With EAM (force field), we obtain for orthorhombic Zr₂TiCo₃Cu₆ (Fmmm) (remark: doubtful: it relaxed to a cell whose proportions differ from the given one's by over 8%) a V/N of 13.3 Å³ per atom.

Calculations on tetragonal Ag₃CuS₂ (I4₁/a) with SevenNet-0 (machine-learned potential) yield a V/N of 20.4 Å³ per atom. As measured, Ag3CuS2 (I41/amd) has a volume of 18.41 Å³/atom (diffraction).

With HISS, we obtain for orthorhombic LaYMn₄Si₄ (Cmmm) (remark: doubtful) a V/N of 19.0 Å³ per atom.

With MACE-MPA-0 (machine-learned potential), we obtain for rhombohedral Hf₅Ga₂Si₃ (R3̄m) a V/N of 19.9 Å³ per atom.